First-principles data

Al1 C1 Si1 Zr1 (R3m) | PBE | E_f -0.3 eV atom⁻¹
HfTa2C3 (Cmcm) | PET-MAD-S 1.6 (machine-learned potential) | E_f -0.9 eV atom⁻¹
EuGe2-type CaSi2 | revPBE | E_f -0.3 eV atom⁻¹ [lab value: CaSi2 (R-3m): formation enthalpy = -151 kJ/mol]
Hf1 Si2 Ta1 (P4/mmm) | LDA | E_f -0.3 eV atom⁻¹
MnP-type PtGe | TPSS (remark: doubtful: it includes the strain energy of another functional's geometry) | E_f -0.5 eV atom⁻¹ [lab value: formation enthalpy = -91 kJ/mol (by direct synthesis calorimetry)]
ZrNbN2 (Imma) | optB86b-vdW (remark: doubtful: it includes the strain energy of another functional's geometry) | E_f -1.5 eV atom⁻¹
GaAl4As5 (Imm2) | PET-MAD-S 1.6+D3(BJ) (machine-learned potential) | E_f -0.6 eV atom⁻¹
Ba2 Co1 Fe1 O6 (Fm-3m) | LDA | E_f -2.1 eV atom⁻¹
N1 W1 (P6_3/mmc) | AM05 (remark: doubtful: it includes the strain energy of another functional's geometry) | E_f -0.5 eV atom⁻¹ [lab value: N1 W1 (phase not stated): formation enthalpy = -24 kJ/mol]
B4 Fe3 Lu1 O12 (R32) | PBE+U | E_f -2.6 eV atom⁻¹
Ge2SSe (R-3m) | MACE-MPA-0 (machine-learned potential) | E_f -0.2 eV atom⁻¹
Pt3Zn3Sn2 (Pmm2) | PET-OMat-S (machine-learned potential) | E_f -0.3 eV atom⁻¹
NaLaPd10 (P6/mmm) | optB88-vdW (remark: doubtful: it includes the strain energy of another functional's geometry) | E_f -0.3 eV atom⁻¹
C4 Hf3 N1 Zr2 (R3m) | vdW-DF (remark: doubtful: it includes the strain energy of another functional's geometry) | E_f -1.3 eV atom⁻¹
Al1 Ga2 Lu1 O6 (R3) | r²SCAN | E_f -2.8 eV atom⁻¹
Co6 Ta1 V1 (P-6m2) | MS2 (remark: doubtful: it includes the strain energy of another functional's geometry) | E_f -0.2 eV atom⁻¹